Calculated properties

DFT-PBEsol gives Cr2TiW2N5 (P3m1) ((0001)-plane biaxial strain: +2%) a net spin moment of 0.17 μ_B/atom.

DFT-HSE06 gives K2Pd2CoS4 (Fmmm) (↑↓↑↓ spin stacking of (001) planes) a net spin moment of 0.00 μ_B/atom.

optB86b-vdW predicts that Hf2ReMn3 (R-3m) has a net spin moment of 0.49 μ_B/atom.

DFT-PBEsol gives Mn2CoPtNi2 (P4mm) a net spin moment of 1.46 μ_B/atom.

rVV10 gives RhNi4 (I4/mmm) ((001)-plane biaxial strain: -2%) a net spin moment of 0.68 μ_B/atom.

DFT-PBEsol gives Zr2CrWTa4C8 (P-1) (-1.5% biaxial strain in the (001) plane) a net spin moment of 0.09 μ_B/atom.

DFT-r2SCAN predicts that MgCrRh2 (P4/mmm) has a net spin moment of 0.63 μ_B/atom.

DFT-PBEsol predicts that Fe3Ni (P4/mmm) has a net spin moment of 2.07 μ_B/atom.

DFT-PBEsol predicts that A-type Gd2O3 ((10-10)-plane biaxial strain: +0.5%) has a net spin moment of 2.80 μ_B/atom.

DFT-r2SCAN predicts that PdPt4Ni3 (I4/mmm) has a net spin moment of 0.59 μ_B/atom.

M06-SX gives CsVCl3 (P63/mmc) ((0001)-plane biaxial strain: +1.5%) (remark: doubtful: the run may have ended in a false, metastable or unconverged electronic or spin state) a net spin moment of 0.50 μ_B/atom.

BEEF-vdW gives Y2Fe17 (R-3m) a net spin moment of 1.79 μ_B/atom. As measured, it has a saturation moment per atom of 1.737 μB (10 K, neutron powder diffraction).

DFT-PBEsol predicts that ordered Cs1.5Rb0.5IrClBr5 (Pmm2) (under an applied pressure of 4 GPa) (remark: doubtful: the smearing may have much effect on the result) has a net spin moment of 0.09 μ_B/atom.

HISS predicts that Fe4Co3Mn (Pmmm) (constrained to the Fe4Pt3Mn lattice) has a net spin moment of 2.87 μ_B/atom.

DFT-PBEsol predicts that USn (P63/mmc) has a net spin moment of 1.40 μ_B/atom.

PBE+U predicts that Eu2NiHg10 (I4/mmm) has a net spin moment of 1.11 μ_B/atom.

HLE16 predicts that CuMoO4 (Cmcm) (+1.6% uniaxial strain along [100]) has a net spin moment of 0.17 μ_B/atom.

DFT (LDA) gives MnFeHfSn2 (I-4m2) a net spin moment of 0.95 μ_B/atom.

DFT-PBEsol predicts that Eu2CuAu3Ge4 (C222) has a net spin moment of 1.36 μ_B/atom.

DFT-r2SCAN predicts that EuHg (Pm-3m) (relaxed from Pnma) has a net spin moment of 3.54 μ_B/atom.

DFT (LDA) predicts that rutile MoO2 ((110)-plane biaxial strain: +1.5%) (remark: doubtful: the run may have ended in a false, metastable or unconverged electronic or spin state) has a net spin moment of 0.00 μ_B/atom.

DFT-r2SCAN predicts that CrPtF6 (P-1) (constrained to the CuPtF6 lattice) has a net spin moment of 0.25 μ_B/atom.

DFT-PBEsol gives Co3Ni3Al5Ge (Cmm2) a net spin moment of 0.13 μ_B/atom.

DFT-PBEsol predicts that LaFe4Al8 (I4/mmm) (under biaxial strain of -2.25% in the (001) plane, other dimensions fixed) has a net spin moment of 0.40 μ_B/atom.